Calculated properties

LaY5Al2O12 [Cm] | GGA-PBEsol (remark: doubtful) | orientationally averaged effective hole mass (harmonic average) 1.944 mₑ
ordered In$_{0.6}$Al$_{0.4}$As [No. 119], using the In$_{3}$Al$_{2}$P$_{5}$ cell parameters | AM05 | orientationally averaged effective hole mass (harmonic average) 0.161 mₑ
Sc$_{2}$TaVO$_{8}$ [No. 82], biaxially strained by -2% in the (001) plane | GGA-PBEsol | orientationally averaged effective hole mass (harmonic average) 1.959 mₑ | E(ε) − E(0) 11.28 meV per atom | average in-plane stress (tensile positive) -8.815 GPa
cubic potassium hexachlorotellurate(IV) [No. 225], under 2 GPa pressure | LDA | orientationally averaged effective hole mass (harmonic average) 1.284 mₑ
In5GaSe6, sheet, +0.75% biaxial strain in its plane | GLLB-SC (remark: doubtful) | orientationally averaged effective hole mass (harmonic average) 4.847 mₑ
ordered In$_{0.2}$Al$_{0.8}$Sb [No. 8], using the InGa$_{4}$Sb$_{5}$ cell parameters | GGA-PBEsol | orientationally averaged effective hole mass (harmonic average) 0.171 mₑ
inverse spinel magnesium orthostannate [No. 74], +3% [010]/[001] shear strain | PBE+D3 (remark: doubtful) | orientationally averaged effective hole mass (harmonic average) 2.357 mₑ
In$_{4}$GaSc$_{3}$N$_{8}$ [No. 156] | r²SCAN | orientationally averaged effective hole mass (harmonic average) 0.517 mₑ
ordered Ga$_{0.8}$Al$_{0.2}$N [No. 119], under biaxial strain of +1.5% in the (100) plane, other dimensions fixed | GGA-PBE | orientationally averaged effective hole mass (harmonic average) 0.388 mₑ | E(ε) − E(0) 6.639 meV per atom | average in-plane stress (tensile positive) 6.125 GPa
Sc2InN3 [Immm], -3.6% uniaxial strain along [100] | r²SCAN | orientationally averaged effective hole mass (harmonic average) 0.556 mₑ | E(ε) − E(0) 18.97 meV per atom | uniaxial stress (tension positive) -14.66 GPa
Cu$_{2}$PbO$_{2}$ [No. 15], biaxially strained by -1.5% in the (001) plane | revPBE+D3(BJ) (remark: doubtful) | orientationally averaged effective hole mass (harmonic average) 1.687 mₑ
HfSn$_{3}$O$_{8}$ [No. 21], biaxially strained by -2.25% in the (001) plane | r²SCAN (remark: doubtful) | orientationally averaged effective hole mass (harmonic average) 2.328 mₑ
zirconium orthogermanate [No. 65] | GGA-PBE | orientationally averaged effective hole mass (harmonic average) 1.779 mₑ | polycrystalline shear modulus in the Voigt-Reuss-Hill approximation 102.3 GPa | VRH Young's modulus 261.8 GPa | VRH Poisson's ratio 0.280 | polycrystalline longitudinal sound velocity 7.801 km/s
SnSi$_{5}$C$_{6}$ [No. 156], biaxially strained by -2.4% in the (0001) plane | GGA-PBE | orientationally averaged effective hole mass (harmonic average) 0.611 mₑ | E(ε) − E(0) 21.87 meV per atom | average in-plane stress (tensile positive) -13.31 GPa
cubic trilithium bismuthide, biaxially strained by -1.2% in the (001) plane | GGA-PBEsol | orientationally averaged effective hole mass (harmonic average) 0.215 mₑ | E(ε) − E(0) 0.825 meV per atom | average in-plane stress (tensile positive) -0.477 GPa
Cs2TeBr3I3 [R3m] | GGA-PBE (remark: doubtful) | orientationally averaged effective hole mass (harmonic average) 1.401 mₑ
ordered AlP$_{0.75}$As$_{0.25}$ [No. 8], -3.6% uniaxial deformation along [010] | GLLB-SC | orientationally averaged effective hole mass (harmonic average) 0.362 mₑ
ScLuF6 [P2/m] | GGA-PBEsol (remark: doubtful) | orientationally averaged effective hole mass (harmonic average) 2.246 mₑ
titanium(IV) oxide [No. 181], under biaxial strain of -3% in the (0001) plane, other dimensions fixed | GFN1-xTB (tight binding) | orientationally averaged effective hole mass (harmonic average) 2.638 mₑ | E(ε) − E(0) 11.44 meV per atom | average in-plane stress (tensile positive) -3.710 GPa [experiment: unstrained TiO2 (anatase, I41/amd): hole mass = 0.8 m_e (298 K)]
AuScO$_{2}$ [No. 194] | revPBE | orientationally averaged effective hole mass (harmonic average) 0.806 mₑ
In2Ga3AlN6 [Cm], -1.5% biaxial strain in the (001) plane | LDA | orientationally averaged effective hole mass (harmonic average) 0.366 mₑ
3R-tungsten(IV) sulfide [No. 160], -1% uniaxial deformation along [0001] | PBE+D3(BJ) | orientationally averaged effective hole mass (harmonic average) 0.592 mₑ | E(ε) − E(0) 0.420 meV per atom | uniaxial stress (tension positive) -0.637 GPa [experiment: WS2 (single-layer 2H, P63/mmc): hole mass = 0.45 m_e (monolayer, doped, 85 K, ARPES)]
Sc$_{3}$Y$_{2}$Al$_{3}$N$_{8}$ [No. 8], using the Sc$_{3}$In$_{2}$Al$_{3}$N$_{8}$ cell parameters | GGA-PBE | orientationally averaged effective hole mass (harmonic average) 0.468 mₑ
Mg3Al2O6 [R3m], -0.8% biaxial strain in the (0001) plane | r2SCAN+D4 (remark: doubtful) | orientationally averaged effective hole mass (harmonic average) 4.075 mₑ
ordered GeS0.2Se0.2Te0.6 [Cm], under uniaxial strain of +2% in the [010] direction | LDA (remark: doubtful: the gap is so narrow that the bands may be inverted) | orientationally averaged effective hole mass (harmonic average) 0.133 mₑ
Hf4S5TeSe2 [Cm] | SCAN (remark: doubtful: the gap is so narrow that the bands may be inverted) | orientationally averaged effective hole mass (harmonic average) 0.415 mₑ
27R-carborundum [No. 160], biaxially strained by +1.2% in the (0001) plane | GFN1-xTB (tight binding) | orientationally averaged effective hole mass (harmonic average) 0.743 mₑ [experiment: unstrained SiC (6H, P63mc): hole mass = 1 m_e]
Cu$_{3}$In$_{2}$GaO$_{6}$ [No. 164] | GGA-PBEsol (remark: doubtful) | orientationally averaged effective hole mass (harmonic average) 2.946 mₑ
GeSiO4 [C2] | vdW-DF-cx (remark: doubtful) | orientationally averaged effective hole mass (harmonic average) 3.323 mₑ
InGa3Se3S [P3m1], at 3 GPa | LDA+SOC | orientationally averaged effective hole mass (harmonic average) 0.216 mₑ
scandium orthotantalate [No. 115] | GGA-PBE | orientationally averaged effective hole mass (harmonic average) 1.305 mₑ
gamma-Zn$_{3}$P$_{2}$O$_{8}$, +2% uniaxial deformation along [010] | GLLB-SC (remark: doubtful) | orientationally averaged effective hole mass (harmonic average) 2.600 mₑ